Computed values

Cs2NaInBr4 (cesium sodium indium bromide) (space group #10); HSE06; mean bond length between the Cs site and its 6 nearest neighbours 3.613 angstrom
GaAlSTeSe (space group #1); LDA; hole effective mass m_h* harmonically averaged over directions 0.403 m0; mixing energy relative to GaAlSSe2 and GaAlSTe2 in the Cc structure 8.558 meV atom⁻¹
NaAgF2 (sodium silver fluoride) (space group #194); LDA (VWN); m_e* 0.52 m0
intermetallic NbPd (space group #129); HSE06 (remark: doubtful: it includes the strain energy of another functional's geometry); ΔE_f -0.4 eV per atom
Be3Zn3S5Se (space group #156); PBEsol; static relative permittivity 8
AuIrO2 (gold iridium oxide) (space group #194); HSE06; calculated density 13.40 g cm⁻³; mean NN distance 2.057 angstrom; lattice parameter along the a axis 3.171 angstrom; mean bond length between the Ir site and its 6 nearest neighbours 2.057 angstrom
MgCuZnCdSe4 (space group I-4), at 6 GPa; LDA; calculated energy gap 0.0 eV
intermetallic Ba2Sr2Ag (space group #123); PBEsol; basal-plane ρλ 32.69 10⁻¹⁶ Ω m²; c-axis resistivity–mean free path product 28.36 10⁻¹⁶ Ω m²; ν_VRH 0.281; polycrystalline longitudinal sound velocity 2.680 km/s; transverse acoustic velocity v_T in polycrystalline form 1.479 km/s; Θ_D (elastic) 133.1 K
chalcopyrite AgTlSe2 (space group I-42d), -2.25% biaxial strain in the (100) plane; r2SCAN; total energy per atom referenced to zero strain 3.141 meV atom⁻¹; half-trace of the in-plane stress tensor (compression negative) -0.770 GPa
CuZr2 (space group C2/m), at 5 GPa; optPBE-vdW; density of states within about 0.2 eV of the Fermi energy 0.985 states/eV per atom
intermetallic InYScAl (space group #216); LDA; ΔE_f -0.5 eV per atom
FeAlO4 (iron aluminum oxide) (space group #14), in the RuAlO4 lattice; PBEsol; frequency of the lowest Γ-point optical mode (negative values denote imaginary frequencies) 109.1 1/cm
Ti2Sn (space group P63/mmc); PBEsol (remark: without LO-TO splitting); highest optical phonon frequency at Γ 288 1/cm
AsTe2 (space group #12); LDA; frequency of the lowest Γ-point optical mode (negative values denote imaginary frequencies) 46.96 1/cm
intermetallic Os3Al (space group #225); HSE06; density of states within about 0.2 eV of the Fermi energy 0.679 states/eV per atom; ⟨v_F⟩ 2.936 10⁵ m/s
TiTaWAl (space group Pmmm); HSE06; frequency of the lowest Γ-point optical mode (negative values denote imaginary frequencies) 108.0 1/cm
CsTl2NbSe4 (cesium thallium niobium selenide) (space group #121); vdW-DF-cx; ΔE_f -0.8 eV per atom
chalcopyrite CuGaS2 (space group I-42d); BEEF-vdW; frequency of the lowest Γ-point optical mode (negative values denote imaginary frequencies) 68.39 1/cm
indium niobate (space group #18); evGW0@r2SCAN; calculated minimum direct band gap 3.939 eV
barium metaniobate (space group #12), uniaxial [001] strain of -2.4%, laterally clamped; HISS+SOC; calculated minimum direct band gap 5.967 eV; total energy per atom referenced to zero strain 4.428 meV atom⁻¹; uniaxial stress (+ tensile, − compressive) -3.990 GPa [measured: unstrained BaNb2O6 (C2221): band gap = 3.77 eV (powder, diffuse reflectance)]
intermetallic SrAg2In (space group #216); LDA (VWN) (remark: doubtful); ⟨v_F⟩ 6.066 10⁵ m/s
ordered InAs0.8P0.2 (space group #44); r2SCAN; calculated density 5.380 g cm⁻³; mean NN distance 2.611 angstrom; lattice parameter along the a axis 4.291 angstrom; length of lattice vector b 21.46 angstrom; c 6.065 angstrom; average distance from In to its 4 nearest neighbors 2.628 angstrom
AgZnAsO4 (space group I-4); LDA; calculated minimum direct band gap 1.282 eV
YHOSe (space group #11), under biaxial strain of -3% in the (001) plane; HSE06; d_max from Se to its first coordination shell 2.996 angstrom; lattice strain Δd/d_0 of the (001) planes 2.668 %
SnGe6C (space group #156); LDA; density of states within about 0.2 eV of the Fermi energy 0.222 states/eV per atom
intermetallic MoPt (space group #38); r2SCAN+rVV10; density of states within about 0.2 eV of the Fermi energy 0.661 states/eV per atom
Ag2CO3 (space group P21/m); HSE06; calculated minimum direct band gap 2.801 eV
intermetallic HfNb2Mo3 (space group #65), in the TiNb2Mo3 lattice; PBEsol (remark: without LO-TO splitting); highest optical phonon frequency at Γ 254 1/cm
YNbO4 (space group I41/amd); r2SCAN+D3(BJ)-ATM; cell volume per atom 14 Å3/atom [measured: YNbO4 (C2/c): volume = 12.36 Å³/atom (diffraction)]
intermetallic Sc2RuIr (space group #123); PBEsol; bulk modulus B_0 170 GPa
AgAlSeS (space group #24); r2SCAN; m_e* 0.21 m0
CaMgPCl (space group R-3m); vdW-DF3-opt1; m_e* 0.44 m0